First-principles data

DFT-PBEsol run on As3 Ga3 In1 P1 in Pm, substitutional S on the As site (SAs) (next to 2 Ga and 2 In), 1 in 12 finished: a-axis length = 5.728 Å, b-axis length = 4.018 Å, c-axis length = 8.110 Å, doped-site bond distance d_avg, averaged over the 4 nearest neighbours = 2.535 Å, volume change per atom = 0.317 %
DFT-PBEsol run on Pb5 S1 Se2 Te2 in R3m finished: a-axis length = 4.382 Å, c-axis length = 53.61 Å, mass density = 8.276 g cm⁻³, mean distance to the closest neighbouring atom = 3.063 Å, minimum interatomic distance = 2.983 Å
DFT-PBE run on C1 Ga2 Mn6 N1 in P4/mmm, substitutional Cu on the Mn site (CuMn) (next to 2 N), 8.33% Cu finished: a-axis length = 3.823 Å, c-axis length = 7.579 Å, doped-site bond distance d_avg, averaged over the 2 nearest neighbours = 1.968 Å, volume change per atom = 1.662 %
DFT-PBE run on Mn in Fm-3m (remark: doubtful) finished: a-axis length = 3.501 Å, mass density = 8.502 g cm⁻³, mean distance to the closest neighbouring atom = 2.476 Å, minimum interatomic distance = 2.476 Å [experiment: Mn (body-centred cubic): density 7.43 g/cm³]
DFT-PBEsol run on La2Al2I in P63/mmc finished: a-axis length = 4.362 Å, c-axis length = 17.23 Å, mass density = 5.365 g cm⁻³, mean distance to the closest neighbouring atom = 2.965 Å, minimum interatomic distance = 2.528 Å [experiment: a = 4.372, c = 17.605 Å (diffraction)]
DFT (r2SCAN) run on Sn2GeSiO8 in Imm2 finished: a-axis length = 6.423 Å, b-axis length = 6.461 Å, c-axis length = 5.992 Å
DFT (r2SCAN) run on ScZrGa2Ge2 in C2, Ti substituting for Sc, 1 in 6 finished: a-axis length = 3.867 Å, b-axis length = 13.91 Å, c-axis length = 3.951 Å, doped-site bond distance d_avg, averaged over the 12 nearest neighbours = 2.927 Å, volume change per atom = -0.907 %
DFT-PBEsol run on intermetallic GaAlBi2 in P3m1 finished: a-axis length = 4.472 Å, c-axis length = 7.357 Å
DFT-PBEsol run on F12 O1 Rb2 Zr3 in R-3m, substitutional Tl on the Rb site (TlRb) (site 3 of 3), 1 in 4 finished: a-axis length = 7.716 Å, c-axis length = 29.72 Å, doped-site bond distance d_avg, averaged over the 6 nearest neighbours = 2.837 Å, volume change per atom = -0.194 %
DFT (r2SCAN) run on C15 TaV2 in Fd-3m, substitutional Mo on the Ta site (Mo_Ta), 1 in 8 finished: a-axis length = 7.093 Å, doped-site bond distance d_avg, averaged over the 16 nearest neighbours = 2.967 Å, volume change per atom = -0.673 %
PBE+D3(BJ) run on Ga1 In1 S1 Se1 in P-6m2 finished: a-axis length = 3.811 Å, c-axis length = 16.07 Å
DFT-PBEsol run on lead tin telluride (PbSnTe2) in P4/mmm, substitutional Se on the Te site (SeTe) (next to 2 Pb and 4 Sn), 1 in 16 finished: a-axis length = 4.493 Å, c-axis length = 6.351 Å, doped-site bond distance d_avg, averaged over the 6 nearest neighbours = 3.091 Å, volume change per atom = -0.859 %